MgPSe (Pmn21) by vdW-DF2 → mean atomic volume 23 Å^3/atom
chalcopyrite ZnGeP2 by SCAN → calculated E_gap 1.4 eV [measured: band gap 2.0 eV (single crystal, absorption edge and electroreflectance)]
TaMoNb4W6 intermetallic (I4/mmm) by PET-MAD-S 1.6 (machine-learned potential) → K_0 176 GPa
HfCo5 (Cmmm) by LDA → magnetization M 0.9 μB per atom
hafnium niobium arsenide Hf2NbAs (P4/mmm) by HSE → ΔE_f -0.5 eV/atom
HfPdZn4 (P6/mmm) by r²SCAN → intrinsic resistivity at 300 K 18 uOhm cm
CaAlIn5 (P4/mmm) by r²SCAN → mass density 5.963 g/cm^3, mean NN distance 3.006 Å, cell length a 4.809 Å, lattice parameter c 7.721 Å, avg. NN distance at the Al site (8 neighbors) 2.889 Å
InAlPAs (P-4m2), on the lattice of InAlPSb by r²SCAN → mean NN distance 2.578 Å, avg. NN distance at the As site (4 neighbors) 2.637 Å
HgMg4Se4Te (Imm2) by HSE → lowest optical phonon frequency at Γ (imaginary shown as negative) 30.27 1/cm
MgHgSeTe (Cm) by SevenNet-l3i5 (machine-learned potential) → mean atomic volume 32 Å^3/atom
TaSnSSe3 (P3m1) by r²SCAN+D3(BJ)-ATM → mean atomic volume 24 Å^3/atom
Cu2HgSiS2Se2 (Fmm2) by GGA-PBEsol → lowest optical phonon frequency at Γ (imaginary shown as negative) 33.01 1/cm, isotropic average of the lattice thermal conductivity tensor at 300 K 1.609 W/m-K, directionally averaged lattice thermal conductivity at 300 K without isotope scattering 1.621 W/m-K
ScGa2AlN4 (P-4m2) by HSE → calculated E_gap 3.5 eV
Cu3Si (P4/mmm) by GGA-PBEsol → mass density 7.872 g/cm^3, mean NN distance 2.531 Å, cell length a 3.580 Å, lattice parameter c 3.601 Å, mean first-shell distance ⟨R⟩ for the Cu site 2.535 Å
platinum boride Pt2B (P63/mmc) by PET-OMat-S (machine-learned potential) → mean atomic volume 13 Å^3/atom
Si by r²SCAN (remark: without LO-TO splitting) → highest-frequency Γ mode without LO–TO splitting 518 1/cm [measured: highest zone-centre phonon 521 cm⁻¹ (diamond, Raman scattering)]
Ca5B3O9F (Cm), +1.5% uniaxial strain along [010], other dimensions held by GGA-PBEsol → calculated smallest direct gap 4.230 eV
cadmium tin oxide CdSnO3 (P21/m) by WC → G_VRH 29.76 GPa, E_Hill 81.80 GPa, isotropic Poisson ratio (VRH) 0.374, longitudinal acoustic velocity (polycrystalline average) 4.965 km s⁻¹, polycrystalline transverse sound velocity 2.225 km s⁻¹ [measured: CdSnO3 (perovskite structure, Pnma): longitudinal speed of sound 6.33 km/s (polycrystal), transverse speed of sound 3.38 km/s (polycrystal)]
BaCaZnMg intermetallic (F-43m) by optB88-vdW → mean atomic volume 32 Å^3/atom
rubidium sodium copper oxide RbNa2CuO2 (Pnnm) by MACE-MPA-0 (machine-learned potential) → G_VRH 16.47 GPa, E_Hill 42.77 GPa, isotropic Poisson ratio (VRH) 0.299, longitudinal acoustic velocity (polycrystalline average) 4.127 km s⁻¹, polycrystalline transverse sound velocity 2.211 km s⁻¹, θ_D^el 277.2 K
C (R-3m), +2.4% shear strain between [1-100] and [0001] by GFN1-xTB (tight binding) → elastic strain energy -0.023 meV/atom, shear stress -0.017 GPa
ScHfIrAg intermetallic (F-43m) by r²SCAN → density of states N(E) averaged over approximately E_F ± 0.2 eV 0.693 states/eV per atom, average Fermi velocity 3.959 10⁵ m/s, intraband plasma frequency ω_p (isotropic average) 4.229 eV, direction-averaged ρλ 11.85 10⁻¹⁶ Ω m²
lead copper sulfide Pb2CuS3 (Immm) by HSE → ΔE_f -0.3 eV/atom
BaSO4 (I41/amd) by LDA (remark: doubtful) → harmonic mean of the directional hole effective masses 5.017 m_0